With BEEF-vdW, we obtain for MoPt2-type VPt2 a net magnetization of 0.00 μB/atom.
With r2SCAN0, we obtain for perovskite NaOsO3 (remark: in its own antiferromagnetic order) a net magnetization of 0.00 μB/atom.
Experiment gives HgCr2Se4 (Fd-3m) a saturation moment per atom of 0.8 μB (spinel). Calculations on spinel HgCr2Se4 with rVV10 yield a net magnetization of 0.86 μB/atom.
With B3LYP, we obtain for MnGa4 (Im-3m, no. 229) a net magnetization of 0.02 μB/atom.
Measurements on Er (P63/mmc) find a saturation moment per atom of 9.1 μB (low-temperature saturation magnetization). Calculations on Er (P63/mmc) with optB88-vdW (remark: 4f moments left out) yield a net magnetization of 0.00 μB/atom.
Experiment gives NbCo3 (C15, Fd-3m) a saturation moment per atom of 0.128 μB. Calculations on NbCo3 (P63mc, no. 186) with r2SCAN+D3 yield a net magnetization of 1.18 μB/atom.
With rev-vdW-DF2, we obtain for TlCr5Se8 (C2/m) a net magnetization of 0.21 μB/atom.
Calculations on GdIn3 (Pm-3m, no. 221) with optB86b-vdW (remark: in its own antiferromagnetic order) yield a net magnetization of 0.00 μB/atom.